Computed values

tetragonal ordered Mg<sub>0.5</sub>Cd<sub>0.25</sub>Hg<sub>0.25</sub>Te [I-4, no. 82], under biaxial strain of -3% in the (001) plane by DD-RSH-CAM => computed minimum vertical band gap 2.051 eV
TlSbF4 [C2] by PBEsol => G<sub>Hill</sub> 5.56 GPa, Hill-averaged Young's modulus 14.78 GPa, polycrystalline longitudinal elastic wave velocity v<sub>l</sub> 1.943 km s⁻¹
orthorhombic CrB<sub>2</sub> (chromium diboride) [Cmmm, no. 65], ↑↓↑↓ spin order by PBEsol => atomic volume 7.5 Å3/atom [lab value: CrB2 (P6/mmm): volume 7.82 Å³/atom (diffraction)]
tetragonal SrAu<sub>5</sub>Zn [I-4m2, no. 119] by r2SCAN => cell length a 7.191 Å, c-axis length 5.329 Å, ρ 13.71 g/cm^3, mean NN distance 2.812 Å, smallest first-neighbour distance of strontium 3.094 Å, maximum distance from Sr to its first-shell neighbors 3.326 Å